DFT results

FePtNi (No. 107) / PBE / ΔE_f: -0.11 eV/atom
MgLaLuO4 (I4mm) / LDA / ΔE_f: -3.48 eV/atom
ordered Cd0.375Zn0.625O (No. 6) / PBEsol (remark: doubtful: it includes the strain energy of another functional's geometry) / ΔE_f: -1.28 eV/atom
CaNi2O4 (No. 88) / r2SCAN (remark: doubtful: it includes the strain energy of another functional's geometry) / ΔE_f: -1.66 eV/atom
CdZnSi4O10 (No. 38) / MACE-MPA-0 (machine-learned potential) / ΔE_f: -2.31 eV/atom
Ni3Cu7Sn3 (No. 173) / PBE / ΔE_f: -0.06 eV/atom
zinc-blende BP (No. 216) / PET-MAD-S 1.6 (machine-learned potential) / ΔE_f: -0.50 eV/atom [experiment: formation enthalpy -115 kJ/mol (give or take 0.024, from β-rhombohedral boron and white phosphorus, at 298 K, by fluorine combustion calorimetry)]
InGa2Al3N6 (Cm) / PET-MAD-S 1.6 (machine-learned potential) / ΔE_f: -1.02 eV/atom
SrYIr4C4 (No. 22) / PBEsol / ΔE_f: 0.11 eV/atom
spinel MnCr2S4 / PBE (remark: not the ground state) / ΔE_f: -0.71 eV/atom
zinc-blende NbN (F-43m) / SevenNet-l3i5 (machine-learned potential) / ΔE_f: -0.69 eV/atom [experiment: NbN (phase not stated): formation enthalpy -237.7 kJ/mol (298 K)]
ordered HfSe1.5Te0.5 (No. 11) / LDA (remark: doubtful: it includes the strain energy of another functional's geometry) / ΔE_f: -1.20 eV/atom
Cd3S2Se (P31m) / PBE (remark: doubtful: it includes the strain energy of another functional's geometry) / ΔE_f: -0.64 eV/atom
ordered Ge0.125Si0.875C (No. 160) / PBEsol / ΔE_f: -0.19 eV/atom
cubic ZrO2 (Fm-3m) / PBE / ΔE_f: -3.39 eV/atom [experiment: ZrO2 (phase not stated): formation enthalpy -258.2 kcal/mol, or -3.732 eV/atom (298 K)]
MnCoPd3Ni3 (P-4m2) / PET-OMat-S (machine-learned potential) / ΔE_f: -0.04 eV/atom
WTi2ReS8 (No. 156) / PET-OMat-S (machine-learned potential) (remark: doubtful: it includes the strain energy of another functional's geometry) / ΔE_f: -0.82 eV/atom
Li5CuCl6 (C2/m) / PET-MAD-S 1.6 (machine-learned potential) / ΔE_f: -1.81 eV/atom
CoNiSi4 (No. 166) / PBE / ΔE_f: -0.44 eV/atom
ordered MnTe0.75Se0.25 (No. 166) / PBEsol (remark: doubtful) / ΔE_f: 0.03 eV/atom
PdAu2In3 (No. 160) / PET-MAD-S 1.6 (machine-learned potential) / ΔE_f: -0.25 eV/atom
TmFeGa4 (No. 63) / PBE / ΔE_f: -0.36 eV/atom
Ga2Te3, free-standing 2D crystal / PET-OMAD-S (machine-learned potential) / ΔE_f: -0.17 eV/atom
In2Ag3Sn2 (C2/m) / r2SCAN (remark: doubtful: it includes the strain energy of another functional's geometry) / ΔE_f: 0.07 eV/atom